Band gap: calculated and measured

HfIrGe (Pnma)
- calculated, r2SCAN+D3(BJ)+SOC: 0.00 eV
- calculated, BEEF-vdW: 0.00 eV
- calculated, DFT-LDA: 0.00 eV
- calculated, HSEsol: 0.00 eV
- calculated, HSE06 hybrid DFT: 0.00 eV
- calculated, DFT (PBEsol): 0.00 eV
- calculated, DFT (PBE): 0.00 eV
- calculated, r2SCAN meta-GGA: 0.00 eV
- lab: 0 eV (a metal, no gap)

chalcopyrite ZnSiAs2
- calculated, DFT (PBE): 0.88 eV
- calculated, GW (G0W0 from HSE06): 1.85 eV
- calculated, PBE0: 2.42 eV
- calculated, HSE06 hybrid DFT: 1.77 eV
- calculated, DFT (PBEsol): 1.03 eV
- calculated, mBJ: 1.76 eV
- calculated, GW (G0W0 from r2SCAN): 1.93 eV
- calculated, GW (G0W0 from PBEsol): 1.57 eV
- lab: 1.7 eV (chalcopyrite, 300 K, direct)
- lab: 1.74 eV (chalcopyrite, 298 K, pseudodirect)

YIrSi (Pnma)
- calculated, r2SCAN meta-GGA: 0.00 eV
- calculated, DFT (PBEsol): 0.00 eV
- calculated, TASK: 0.00 eV
- calculated, DFT (PBE): 0.00 eV
- calculated, HSEsol: 0.00 eV
- calculated, r2SCAN+rVV10: 0.00 eV
- calculated, HSE06 hybrid DFT: 0.00 eV
- calculated, DFT-LDA: 0.00 eV
- lab: 0 eV (a metal, no gap)

higher manganese silicide Mn15Si26
- calculated, DFT (PBE): 0.00 eV
- calculated, r2SCAN meta-GGA: 0.09 eV
- calculated, HISS, on the r2SCAN structure: 0.00 eV
- calculated, DFT (PBEsol): 0.00 eV
- calculated, PBE0: 0.48 eV
- calculated, vdW-DF-cx: 0.00 eV
- calculated, DFT-LDA: 0.00 eV
- calculated, revPBE: 0.00 eV
- lab: 0.7 eV (single crystal, thermal gap, extrapolated to 0 K, corrected for MnSi precipitates, resistivity vs temperature)

NiPS3 (C2/m)
- calculated, PBE0: 3.36 eV
- calculated, mBJ: 2.21 eV
- calculated, vdW-DF3-opt2: 0.45 eV
- calculated, r2SCAN meta-GGA: 1.40 eV
- calculated, DFT-LDA: 0.25 eV
- calculated, B3LYP, on the r2SCAN+rVV10 structure: 3.00 eV
- calculated, HSE06 hybrid DFT: 2.94 eV
- calculated, PBEsol-1/2, on the r2SCAN+rVV10 structure: 1.05 eV
- lab: 1.6 eV (monoclinic, approximate)
- lab: 1.8 eV (optical gap, roughly, the onset of absorption above weak d–d peaks, between 10 and 400 K, by spectroscopic ellipsometry, on a single crystal)

hcp Gd (P63/mmc)
- calculated, r2SCAN meta-GGA: 0.00 eV
- calculated, DFT (PBE): 0.00 eV
- calculated, RPBE: 0.00 eV
- calculated, HSE06 hybrid DFT: 0.00 eV
- calculated, revPBE: 0.00 eV
- calculated, WC: 0.00 eV
- calculated, DFT (PBEsol): 0.00 eV
- calculated, DFT-LDA: 0.00 eV
- lab: 0 eV (α, a metal, no gap)

BaSi2-type BaGe2
- calculated, GW (G0W0 from HSE06): 1.17 eV
- calculated, G0W0 with spin-orbit coupling: 1.11 eV
- calculated, HSE06 hybrid DFT: 0.93 eV
- calculated, r2SCAN meta-GGA: 0.81 eV
- calculated, HSEsol: 0.87 eV
- calculated, r2SCAN+rVV10: 0.74 eV
- calculated, DD-RSH-CAM with spin-orbit coupling: 0.97 eV
- calculated, DFT (PBEsol): 0.40 eV
- lab: 1.0 eV (orthorhombic)

GdTe (Fm-3m)
- calculated, DFT (PBE): 0.00 eV
- calculated, r2SCAN+rVV10: 0.00 eV
- calculated, r2SCAN meta-GGA: 0.00 eV
- calculated, HSE06 hybrid DFT: 0.00 eV
- lab: 0 eV (cubic, metallic, no gap)